Simulation summary

formula & symmetry & system & method & remark & calculated energy gap [eV] & measured \\
\hline
cinnabar-phase CdTe & - & +1% uniaxial strain along [1-100], other dimensions held & GGA-PBEsol & doubtful: the gap is so narrow that the bands may be crossed or inverted & 0.06 & unstrained CdTe (F-43m): band gap 1.5 eV (bulk) \\
hexagonal La$_2$O$_3$ & #164 & +5.4% shear strain between [1-100] and [0001] & sX-LDA & - & 4.92 & unstrained La2O3 (P-3m1): band gap 6.0 eV \\
Ag3NbS3Se & R3m & - & GGA-PBEsol & - & 1.56 & - \\
ZrGeO$_4$ & #31 & on the lattice of TiGeO4 & HSE & - & 4.52 & - \\
zirconium arsenide (ZrAs) & #160 & - & HSE & - & 0.00 & ZrAs (P63/mmc): band gap 0 eV (metallic, no gap) \\
strontium lead tin telluride (SrPb$_2$SnTe$_4$) & #10 & - & r2SCAN+SOC & - & 0.23 & - \\
YLuV2Se8 & I-4 & +1.5% biaxial strain in the (001) plane, other dimensions held & HSE12 & - & 1.19 & - \\
Cs$_2$TeCl$_4$I$_2$ & #139 & at 4.5 GPa & CAM-B3LYP & - & 4.12 & - \\
lanthanum silicide (La$_2$Si) & #63 & - & HSE03+SOC & - & 0.00 & - \\
1T-HfSe$_2$ & - & -1.2% biaxial strain in the (0001) plane & r2SCAN+D3(BJ) & - & 0.63 & unstrained HfSe2 (P-3m1): band gap 1.1 eV \\
copper magnesium indium selenide (Cu$_2$MgIn$_2$Se$_5$) & #8 & - & SCAN0 & - & 1.67 & - \\
YBaBS$_4$ & #12 & on the lattice of BaBiBS4 & HSE & - & 2.75 & - \\
TlHGeF6 & P1 & - & DFT-LDA & - & 4.74 & - \\
Sc$_6$TeO$_{12}$ & #148 & - & HSE & - & 5.57 & - \\
Sn$_4$SSe$_2$Te & #160 & on the lattice of Ge4SSe2Te & SOGGA11 & doubtful: it relaxed to a cell whose proportions differ from the given one's by over 8% & 0.00 & - \\
Ti$_3$HfS$_3$Se$_5$ & #156 & - & HSE06+D3(BJ) & - & 0.00 & - \\
BaSiP$_2$O$_8$ & #12 & -2% uniaxial strain along [010] & HSE & - & 7.31 & - \\
Sr-Al compound SrAl$_5$ & #216 & - & r²SCAN & - & 0.00 & - \\
half-Heusler SnPtTi & - & - & HSE & - & 1.32 & - \\
Pb$_2$F$_2$ClBr & #99 & - & HSE & - & 4.07 & - \\
Hf-Ru-Ir-Tl compound HfRuIrTl & #216 & - & GGA-PBEsol & - & 0.00 & - \\
cadmium arsenide (CdAs$_2$) & #33 & - & M06-SX & - & 1.73 & CdAs2 (I4122): band gap 0.99 eV (300 K, optical absorption) \\
indium gallium aluminum oxide (InGa$_2$AlO$_6$) & #148 & - & DD-RSH-CAM & - & 5.99 & - \\
Sr6SiGeO2 & Imm2 & at 1.5 GPa & HSE & - & 0.56 & - \\
Al$_4$InSbAs$_4$ & #44 & at 6 GPa & optB88-vdW & - & 0.41 & - \\
cadmium mercury selenide (CdHgSe$_2$) & #156 & 3 + 3 superlattice & HSE & - & 0.48 & - \\
cadmium zinc sulfide (CdZn$_5$S$_6$) & #25 & - & r²SCAN & - & 2.36 & - \\
rubidium potassium gold arsenide (RbKAuAs) & #40 & at 1.5 GPa & HSE & - & 1.64 & - \\
LaBa$_2$SbO$_6$ & #225 & - & r²SCAN & - & 4.94 & - \\
B6P & R-3m & - & HSEsol & - & 3.22 & band gap 3.3 eV (300 K, indirect) \\
LaCa$_4$B$_3$O$_{10}$ & #8 & at 10 GPa & HSE & - & 6.47 & - \\
hafnium rhenium boride (HfReB$_2$) & #38 & - & HSE & - & 0.00 & - \\